{"formula": "ScCuZrSe4", "sg": "#74", "case": "substitutional yttrium on the scandium site (Y_Sc), 1 in 4", "xc": "PET-MAD-S 1.6 (machine-learned potential)", "energy of substitution [eV]": -0.41}
{"formula": "B1 GaP", "experiment": "GaP (F-43m): volume 20.24 Å³/atom (diffraction)", "xc": "PBEsol", "atomic volume [Å³/atom]": 16.5}
{"formula": "Ca2Zn3Al", "sg": "#8", "case": "(010) slab, 8.9 Å film", "xc": "r2SCAN", "electronic DOS in a window of about ±0.2 eV centered on the Fermi energy [states/eV per atom]": 0.558}
{"formula": "CuPSe", "sg": "#62", "xc": "PBEsol", "elastic Debye temperature θD [K]": 294.5}
{"formula": "La4RuAu", "sg": "C2/c", "case": "(001) surface, 12.2 Å film", "xc": "r2SCAN+SOC", "E_vac − EF [eV]": 2.56}
{"formula": "Nb6Cu7", "sg": "#166", "xc": "optB88-vdW", "electronic DOS in a window of about ±0.4 eV centered on the Fermi energy [states/eV per atom]": 0.984}
{"formula": "Ta3TiVC5", "sg": "I4mm", "case": "neutral C vacancy (next to 5 Ta and 1 Ti), 50-atom cell", "xc": "r2SCAN+SOC", "electronic DOS in a window of about ±0.4 eV centered on the Fermi energy [states/eV per atom]": 0.376}
{"formula": "K2NaRhH6", "sg": "#164", "case": "neutral potassium vacancy (V_K), 30-atom cell, from the pure elements", "xc": "PBEsol", "formation enthalpy [eV]": 3.31}
{"formula": "TiRuO3", "sg": "#148", "case": "neutral titanium antisite on the ruthenium site (Ti_Ru), 40-atom cell, from the pure elements", "xc": "HSE06", "remark": "doubtful: it includes the strain energy of another functional's geometry", "formation enthalpy [eV]": -4.10}
{"formula": "WRh3", "sg": "P63/mmc", "case": "Sn substituting for W, 16.7% Sn", "xc": "PBEsol", "electronic DOS in a window of about ±0.4 eV centered on the Fermi energy [states/eV per atom]": 0.692}
{"formula": "ScPdAg", "sg": "#63", "xc": "PBEsol", "formation energy [eV per atom]": -0.62}
{"formula": "NbCoNiAl", "sg": "#216", "case": "(110) slab, 6.3 Å film", "xc": "r2SCAN", "electronic DOS in a window of about ±0.2 eV centered on the Fermi energy [states/eV per atom]": 0.676, "spin polarization P close to the Fermi level [%]": -1.90, "largest single-site spin moment (m_max) [μB]": 1.196}
{"formula": "RuTlOCl4", "sg": "#12", "xc": "r2SCAN+rVV10", "lattice constant a [angstrom]": 11.90, "cell parameter along the b axis [angstrom]": 3.659, "c [angstrom]": 7.074, "ρ_calc [g/cm³]": 5.250, "average nearest-neighbor distance ⟨dNN⟩ [angstrom]": 2.301, "cell angle beta (conventional cell) [degrees]": 108.0}
{"formula": "Ag4CuIn", "sg": "#156", "case": "neutral silver vacancy (V_Ag) (site 4 of 4), 24-atom cell, from the pure elements", "xc": "PET-OMat-S (machine-learned potential)", "formation enthalpy [eV]": 0.87}
{"formula": "La2NbIr4Ge3", "sg": "#115", "case": "neutral lanthanum vacancy (V_La), 30-atom cell, from the pure elements", "xc": "HSE06", "remark": "doubtful: it includes the strain energy of another functional's geometry", "formation enthalpy [eV]": 4.78}
{"formula": "BaAuSbSe3", "sg": "#11", "xc": "HSE06", "remark": "doubtful: it includes the strain energy of another functional's geometry", "formation energy [eV per atom]": -0.84}